Calculated properties

Formula  Space group  observed  Theory  Result
Pt2Mo  Cmcm, orthorhombic  Pt2Mo (Immm): volume = 15.06 Å³/atom (diffraction)  r2SCAN  volume 15.2 Å³/atom
C4H3NO4S4  P21/c, monoclinic  volume = 13.06 Å³/atom (180 K, diffraction)  r2SCAN+rVV10  volume 12.5 Å³/atom
Ca6In5Bi  Cmmm  -  r2SCAN  states at Fermi level with spin-orbit coupling 0.34 per eV per atom
Ti5MnGa2  I4/mmm  -  r2SCAN  interband ε2 (3 eV) 17; interband ε2 (5 eV) 8.2